Calculated properties

ordered Mg0.5Zn0.5Se [R3m]; SCAN; calculated direct band gap: 2.026 eV
Fe3Mn3HfGe6 [P2], under uniaxial strain of +2% in the [100] direction; DFT-PBEsol; total magnetic moment per atom: 0.75 μ_B/atom
MoTaW2 [P4/mmm]; DFT (LDA); electronic DOS in a window of about ±0.2 eV centered on the Fermi energy: 0.377 states/eV per atom; average Fermi velocity: 8.168 10⁵ m/s
Fe3Hf [R-3m]; r2SCAN+rVV10; formation energy from the elements: 0.08 eV/atom
potassium hexafluoroarsenate(V) [R-3]; DFT-PBEsol (remark: doubtful); m_h* (harmonic average over directions): 6.144 m₀
SnSi2Ge3 [P3m1], +1% biaxial strain in the (0001) plane; PET-OMAD-S (machine-learned potential); ΔE vs. the undeformed cell: 1.896 meV/atom; direction-averaged in-plane stress σ_ip (positive for tension): 1.281 GPa
KCoF3 [P4/mmm], -1% uniaxial strain along [100]; AM05; electronic DOS in a window of about ±0.4 eV centered on the Fermi energy: 0.705 states/eV per atom; maximum local spin moment: 2.622 μ_B; ΔE vs. the undeformed cell: 0.234 meV/atom; stress along the uniaxial loading direction (positive for tension): -0.940 GPa [lab value: unstrained KCoF3 (P4/mmm): ordered moment 3.33 μB (powder, for Co, neutron diffraction)]
zirconium(III) nitride [P6_3/mmc], under uniaxial strain of -1% in the [0001] direction; DFT-PBEsol; average volume per atom: 11.7 Å³/atom [lab value: unstrained ZrN (Fm-3m): volume 11.99 Å³/atom (diffraction)]
PbPd2O3 [Cmmm], at 12 GPa; DFT-PBEsol; electronic DOS in a window of about ±0.2 eV centered on the Fermi energy: 0.673 states/eV per atom
Ge2SiC [P-4m2]; revPBE+D3(BJ); average volume per atom: 16.2 Å³/atom
gallium monoarsenide [R-3m]; DFT-PBE; average volume per atom: 24.7 Å³/atom [lab value: GaAs (F-43m): volume 22.59 Å³/atom (diffraction)]
FeCaF4 [I4/mcm]; DFT-PBEsol; maximum local spin moment: 3.339 μ_B
SnCdO2 [P4mm]; DFT (LDA); average volume per atom: 16.0 Å³/atom
WSTe [P-6m2], under uniaxial strain of +1.2% in the [11-20] direction; MACE-MPA-0+D3(BJ) (machine-learned potential); ΔE vs. the undeformed cell: 1.318 meV/atom; stress along the uniaxial loading direction (positive for tension): 1.653 GPa
GeSi2 [P-3m1], under uniaxial strain of -1.2% in the [1-100] direction; GFN1-xTB (tight binding); lowest zone-centre optic mode frequency (negative when imaginary): 59.87 cm-1
GaAlSc2N4 [P3m1], under uniaxial strain of -3.6% in the [1-100] direction; DFT-PBEsol; ΔE vs. the undeformed cell: 9.009 meV/atom; stress along the uniaxial loading direction (positive for tension): -6.254 GPa
hcp elemental ruthenium; CHGNet 0.3.0 (machine-learned potential); lowest zone-centre optic mode frequency (negative when imaginary): 82.38 cm-1
SnGeSi2O8 [Pm]; rigid-ion Morse (force field); average volume per atom: 9.5 Å³/atom
ReMoTe4 [P-6m2]; rev-vdW-DF2; average volume per atom: 25.5 Å³/atom
Ta3Se4S2, sheet; SCAN; electron work function: 4.91 eV
SnSi5Ge6 [C2], under uniaxial strain of +1% in the [010] direction; DFT-PBEsol; average volume per atom: 22.5 Å³/atom
InC [Fm-3m], on the lattice of InN; DFT (LDA); bulk modulus B: 209 GPa
ordered NbAs0.5P0.5 [Imm2]; PET-OMat-S (machine-learned potential); isotropic shear modulus μ (Hill approximation): 95.28 GPa; aggregate Young's modulus Y (VRH): 241.2 GPa
ordered Si0.5Sn0.5 [P-3m1]; DFT-PBEsol; average volume per atom: 26.4 Å³/atom
ordered GaSe0.5S0.5, nanosheet, +2% in-plane biaxial strain; DFT-PBE; ionisation energy: 5.90 eV
WTe2, sheet; DFT-HSE06; calculated direct band gap: 1.671 eV
Li2PdAu [Fm-3m]; PBEsol+SOC; electronic DOS in a window of about ±0.2 eV centered on the Fermi energy: 0.224 states/eV per atom; average Fermi velocity: 10.19 10⁵ m/s
MoW3Se5Te3 [Pm]; DFT-PBE (remark: doubtful: it includes the strain energy of another functional's geometry); formation energy from the elements: -0.31 eV/atom
AlInPSb [R3m], +2% biaxial strain in (0001), no Poisson relaxation; DFT (LDA) (remark: without LO-TO splitting); highest phonon wavenumber at q = 0 (without LO–TO splitting): 405 cm-1
Li6NBr3 [I4/m], under uniaxial strain of -3% in the [100] direction; CHGNet 0.3.0 (machine-learned potential); average volume per atom: 17.9 Å³/atom [lab value: unstrained Li6NBr3 (Fm-3m): volume 17.59 Å³/atom (diffraction)]
Ge3As4 [I-43d]; DFT-PBE (remark: doubtful: it includes the strain energy of another functional's geometry); formation energy from the elements: 0.18 eV/atom
CaZn2NSb [Pmmm], at 4.5 GPa; DFT-PBE; electronic DOS in a window of about ±0.2 eV centered on the Fermi energy: 0.271 states/eV per atom